Calculated properties

* CoNiPtSi₆ [Imm2]: SevenNet-l3i5 (machine-learned potential) E_form -0.4 eV atom⁻¹
* TaNbAsP(010) [Imm2], slab thickness = 8.5 Å: r2SCAN meta-GGA surface energy γ 2.7 J/m2
* SnO₂, P_O in a sheet, P doping level: 4.17%: PBEsol+D3(BJ) net magnetic moment of the simulation cell (spin only) 1 Bohr magnetons, maximum local spin moment 0.596 Bohr magnetons
* CuCrS2 [R3m]: GGA-PBEsol maximum local spin moment 2.578 Bohr magnetons; vs experiment: ordered moment 2.37 μB (for Cr, by neutron diffraction)